Zn2InSbO6 (space group R3) by HSE06 → calculated Eg (direct) 3.06 eV, calculated SOC-corrected band gap 3.06 eV
(10-10)-oriented Ti3SiC2 MAX phase surface, slab: large by r²SCAN → OH adsorption energy using the regularized-restored SCAN (r²SCAN) functional -1.20 eV, H2O adsorption energy using the regularized-restored SCAN (r²SCAN) functional -0.88 eV, ΔEad(OH) − ΔEad(H2O) from DFT with r²SCAN -0.32 eV
YCo(CN)6 (space group P6_3/mmc, hexagonal), H_i defect by r²SCAN → single-atom hydrogen binding energy in the host -0.92 eV, lattice volume expansion due to a single hydrogen interstitial 3.4 Å³, change in total magnetization of the cell upon insertion of one H atom 1 μB
Cu2ZnSnTeSe3 (space group Cm, monoclinic) by r2SCAN+rVV10 → elongation of the crystal's equilibrium form 1.025, degree of flatness of the equilibrium particle shape 1.14, Wulff area ratio A_{hkl}/A_total for the dominant form 18 %, weighted surface energy γ̄ (Wulff shape) 0.53 J/m², energy of formation of a 5 nm nanocrystal -0.293 eV per atom, equilibrium morphology sphericity 0.95
AlSi28C3 (space group I-43m, cubic) by r²SCAN → shear elastic modulus 63 GPa, Young's modulus 157 GPa
(110)-oriented IrGa2 surface (space group Fm-3m, cubic) by r²SCAN → work function Φ 4.61 eV
Sc3GaN (space group Pm-3m), interstitial N by r²SCAN → single-atom nitrogen binding energy in the host 1.60 eV, lattice volume expansion due to a single nitrogen interstitial 4.3 Å³, change in total magnetization of the cell upon insertion of one N atom 0.00 μB
SrTbF5 (space group P21/c) by r²SCAN → mean atomic volume 14.1 Å³/atom
PrMnO4 (space group I4_1/amd, tetragonal) by r²SCAN (remark: 4f moments left out) → maximum local magnetic moment 1.43 μB, saturation magnetisation μ_0M_s 0.00 T, energy of the lowest non-ferromagnetic order relative to the ferromagnetic state -8 meV per magnetic atom
(001)-oriented Mn3O4 surface (space group I4_1/amd, tetragonal) by r2SCAN+U → adsorption energy for CO bound to a cationic metal or metalloid centre -0.22 eV, adsorption energy difference (CO minus H2O) at a metal or metalloid cation site 0.31 eV
(01-18)-oriented PbSn2As2 surface (space group R-3m, rhombohedral) by r2SCAN+rVV10 → surface energy γ 0.51 J/m²
AuCd3 (space group P-3c1, trigonal) by r2SCAN+rVV10 → mean atomic volume 20.4 Å³/atom; vs lab value: AuCd3 (P63cm): volume 20.38 Å³/atom (diffraction)